Computed values

Compound; Symmetry; System; Method; Result; experimental value
NaCrTc2O6; Cm; -; r2SCAN+U; theoretical E_g (direct) 1.55 eV; -
MnGe; P6/mmm; -; r²SCAN; ΔE_f 0.01 eV per atom; -
Sc2Co3Si; P6_3/mmc, #194; no spin; r²SCAN; ΔE_f -0.47 eV per atom; -
Sr4NiRe2O12; R-3m, #166; -; r2SCAN+U; atomic volume 12.4 Å3/atom; volume = 12.41 Å³/atom (diffraction)